Computed values

Q: What does r2SCAN meta-GGA give for a neutral Cu vacancy in Cu2InGaO4 (space group C2/m) (32-atom cell)?
A: The net spin magnetization integrated over the cell is 1 μB and the largest single-site spin moment (m_max) is 0.156 μB.

Task: estimate the MACE-MPA-0 (machine-learned potential) result for rhombohedral C3N4Nb2Ti5 (space group R3m).
Answer: elastic modulus C44 191.6 GPa and Poisson's ratio (Hill) 0.258

Q: What does DFT (PBEsol) give for MgCePd (space group P-62m)?
A: The lattice parameter a is 7.487 Å and the c-axis length is 4.037 Å.
Experimentally, it has a = 7.673, c = 4.104 Å (X-ray diffraction).

Q: What does PBEsol+D3(BJ) give for the (11-20) surface of GaAlInP3 (space group P3m1) (5.9 Å film)?
A: The CBM depth below vacuum is 4.95 eV.

Task: estimate the DFT-LDA result for rhombohedral chromium(III) bromide.
Answer: average volume per atom 24.0 Å3/atom
Experimentally, it has a volume of 25.74 Å³/atom (diffraction).

Q: What does DFT (PBEsol) give for a two-dimensional structure of ClPZn2?
A: The lattice parameter a is 3.925 Å, the average nearest-neighbor distance is 2.322 Å, the height difference Δz between the highest and lowest atoms is 3.423 Å and the mean bond length at the Cl site for 3-fold coordination is 2.526 Å.

Task: estimate the MACE-MPA-0+D3(BJ) (machine-learned potential) result for monoclinic Ag2O4SiZn (space group Pc).
Answer: average volume per atom 13.2 Å3/atom
Experiment gives it a volume of 12.98 Å³/atom (diffraction).

Q: What does DFT (PBEsol) give for Si substituting for Ga in zinc-blende GaP (space group F-43m) (6.25% Si)?
A: The calculated width of the largest electronic gap close to E_F is 1.403 eV and the calculated energy gap between occupied and unoccupied states is 0.000 eV.
Measurements on undoped GaP (sphalerite, F-43m) find a band gap of 2.24 eV (298 K).

Task: estimate the DFT (PBEsol) result for a (010)-oriented orthorhombic hafnium orthosilicate surface (space group Cmmm) (13.0 Å film).
Answer: surface energy γ 1.27 J/m2

Task: estimate the HSE06@PBE result for a (010)-oriented monoclinic AlAs2Ga3P2 surface (space group Cm) (9.8 Å film).
Answer: CBM depth below vacuum 4.08 eV

Q: What does DFT (PBE) give for tetragonal BrClTi (space group P4/nmm)?
A: The magnetization M is 0.67 μB/atom.

Task: estimate the DFT (PBEsol) result for a (11-20)-oriented rhombohedral Pb2SSe surface (space group R-3m) (8.6 Å film).
Answer: ionisation energy 4.64 eV

Q: What does DFT (PBEsol) give for a (0001)-oriented trigonal tellurium surface (space group P3121) (4.0 Å film)?
A: The WF is 4.12 eV.
As measured, Te (P3121) has a work function of 4.7 eV (polycrystal, preferred literature value).

Q: What does PBE+D3(BJ) give for a silicon-for-gallium substitution (Si_Ga) in hexagonal GaInS2 (space group P63mc) (under +1.5% of biaxial strain in the (0001) plane, 12.5% Si) (remark: doubtful)?
A: The net spin magnetization integrated over the cell is 0.000 μB and the largest single-site spin moment (m_max) is 0.000 μB.

Task: estimate the SevenNet-0 (machine-learned potential) result for monoclinic CGe3Si6Sn2 (space group Cm).
Answer: bulk modulus B 68 GPa

Task: estimate the PBEsol+D3(BJ) result for alpha-I3InO9 (remark: doubtful: it includes the strain energy of another functional's geometry).
Answer: heat of formation -0.61 eV atom⁻¹